DFT results

With rVV10, we obtain for triclinic Ge2BiSbTe5 in P1 (P1 site ordering, fraction of unlike pairs = 67%) (remark: doubtful: it includes the strain energy of another functional's geometry) an energy relative to the Cm order of 0.866 meV/atom.
Calculations on 2H-aluminum nitride (under uniaxial strain of +2% in the [11-20] direction) with PET-MAD-S 1.6 (machine-learned potential) yield a volume of 11 Å³ per atom. In experiments on unstrained AlN (P63mc), the volume is 10.43 Å³/atom (diffraction).
With PBE+D3(BJ), we obtain for trigonal PtAs2 (platinum diarsenide) in P-3m1 (remark: without LO-TO splitting) a highest zone-center phonon frequency of 182 cm⁻¹.
With rSCAN, we obtain for TiMo2ReS8 in Imm2 (+1% uniaxial strain along [100], other dimensions held) a density of states within about 0.4 eV of the Fermi level of 0.165 states/eV per atom.
With PBE+D3(BJ), we obtain for orthorhombic NaHZnSiO4 in P212121 ((100)-plane biaxial strain: +2.25%) a computed smallest direct gap of 3.565 eV.
Calculations on half-Heusler NbCoSb in F-43m (+0.8% biaxial strain in the (001) plane) with PBEsol yield a density of 8.767 g/cm³, a mean distance to the nearest neighbour of 2.563 Å, a shortest distance from Co to its first shell of neighbours of 2.563 Å, a longest distance from Co to its first shell of neighbours of 2.563 Å and a strain normal to the (001) plane of -0.619 %. When unstrained NbCoSb (half-Heusler, F-43m) is measured, the density is 8.866 g/cm³ (polycrystal, from lattice constant, hot pressed at 1100 C, X-ray density).
Calculations on monoclinic Al3InS6 in Cm with r2SCAN (remark: doubtful) yield a hole mass (harmonic mean over directions) of 1.033 m_e.
Calculations on tetragonal Al2CuAgS4 in I-4 with PBE yield a mean electron effective mass of 0.21 electron masses.